Task: estimate the DD-r²SCANH with spin-orbit coupling result for Al2UO6 (P42/mnm).
Answer: calculated energy gap 3.92 eV

Q: What does r2SCAN give for B6LuMn2 (Immm, No. 71)?
A: The net spin moment is 0.00 Bohr magnetons per atom.

Task: estimate the r2SCAN result for cubic perovskite barium zirconate.
Answer: shear elastic modulus 101 GPa and Young's modulus of elasticity 250 GPa
In experiments on it, the shear modulus is 103 GPa and the Young's modulus is 243 GPa.

Q: What does r2SCAN give for CsF5HP (P1, No. 1)?
A: The formation energy from the elements is -2.58 eV per atom.

Q: What does rev-vdW-DF2 give for KNaCu4S4 (P2/m)?
A: The formation energy from the elements is -0.54 eV per atom.

Task: estimate the optB86b-vdW result for IPTe (P3m1, No. 156).
Answer: net spin moment 0.00 Bohr magnetons per atom

Q: What does r2SCAN give for B4MnMo2 (Immm, No. 71)?
A: The rms electron velocity at the Fermi level is 3.38 10⁵ m/s and the ω_p²(majority spin) − ω_p²(minority spin) is 0.0 eV².

Task: estimate the r²SCAN+rVV10 result for NaZnSb (sodium zinc antimonide) (P63mc, No. 186).
Answer: volume 22.1 Å^3/atom
When NaZnSb (P4/nmm) is measured, the volume is 24.61 Å³/atom (diffraction).

Q: What does Boltzmann equation in PET-MAD, on a structure that the potential relaxed and DFT didn't give for HgBeF4 (I41/a) (temperature: 300)?
A: The average lattice thermal conductivity at room temperature from the Boltzmann transport equation with a machine-learned potential is 2.03 W/m·K, the phonon thermal conductivity in the direction of highest conductivity at room temperature from Boltzmann transport calculations with an ML potential is 2.43 W/m·K, the lattice thermal conductivity along the least conductive direction at room temperature (BTE, machine-learned potential) is 1.23 W/m·K, the MLIP-based Boltzmann-transport lattice thermal conductivity anisotropy (highest/lowest direction) at room temperature is 1.97, the average isotopically pure lattice thermal conductivity at room temperature (BTE, machine-learning potential) is 2.03 W/m·K and the MLIP-predicted mean relative line width of the phonon modes at room temperature from the Peierls-Boltzmann equation is 4.2 %.

Q: What does r2SCAN give for Li2GeO3 (lithium metagermanate) (Cmc21, No. 36)?
A: The volume is 10.6 Å^3/atom.
Measurements on it find a volume of 10.66 Å³/atom (diffraction).

Task: estimate the r²SCAN+rVV10 result for NaO7Ta3 (I-4m2, No. 119).
Answer: net spin moment 0.00 Bohr magnetons per atom

Task: estimate the HSE06 result for CuGaLi2Sb2 (P-4m2, No. 115).
Answer: formation energy from the elements -0.42 eV per atom

Task: estimate the r2SCAN result for Ti2ZnB2 (I41/amd).
Answer: formation energy from the elements -0.75 eV per atom

Q: What does r²SCAN+D4 give for As4S4 (tetraarsenic tetrasulfide) (I-42m, No. 121)?
A: The density ρ is 3.33 g/cm^3 and the energy above the lowest-energy combination of other phases is 27 meV/atom.
In the lab, As4S4 (P21/c) shows a density of 3.5 g/cm³.

Task: estimate the r2SCAN result for La3N6Ta2 (I4/mmm, No. 139).
Answer: phonon-limited resistivity at room temperature along the most conductive direction (r2SCAN) 34.30 uOhm cm

Q: What does HSE06 give for BrCl (Cmcm)?
A: The calculated energy gap is 2.95 eV.

Q: What does r2SCAN give for PbS2Sn (Pmc21, No. 26)?
A: The calculated energy gap is 1.10 eV.
In the lab, PbS2Sn (Pnma) shows an optical gap of 1.05 eV.

Q: What does r2SCAN give for InS (indium monosulfide) (C2/m, No. 12)?
A: The conduction-band density of states effective mass is 0.51 mₑ, the lightest principal electron mass is 0.19 mₑ, the effective electron mass mn* in the direction of largest mass is 0.44 mₑ, the energy of the next band above the CBM at the same k-point, relative to the CBM is 2.42 eV, the DOS effective mass md* for holes is 0.65 mₑ and the lowest hole effective mass in any crystal direction is 0.28 mₑ.
When InS (orthorhombic, Pnnm) is measured, the electron mass is 0.4 m_e.

Task: estimate the r2SCAN result for Nd4Ti3O12 (R-3).
Answer: electronic dielectric constant 5.45, min. optical phonon freq. (Γ point) 78 cm⁻¹, maximum phonon frequency ω_max at Γ (with NAC) 767 cm⁻¹ and mean wavenumber of the polar vibrational modes 116 cm⁻¹

Q: What does r2SCAN give for LiMg2ScSn2 (Fdd2, No. 43)?
A: The calculated energy gap is 0.66 eV.

Task: estimate the r2SCAN result for Be2Tc (P63/mmc, No. 194).
Answer: formation energy from the elements -0.42 eV per atom

Task: estimate the r²SCAN+rVV10 result for Rb3YF6 (Fm-3m).
Answer: density ρ 3.56 g/cm^3, energy above the lowest-energy combination of other phases 84 meV/atom and cohesion energy 4.75 eV per atom

Task: estimate the linear response in r²SCAN result for SrAuAl (P213).
Answer: r2SCAN electron-phonon coupling strength 0.19

Task: estimate the Boltzmann equation in r²SCAN result for roquesite (copper indium sulfide).
Answer: isotropic average of the lattice thermal conductivity at room temperature at the r2SCAN level 9 W/m·K
Experimentally, it has a thermal conductivity of 0.037 W/(cm K) (chalcopyrite).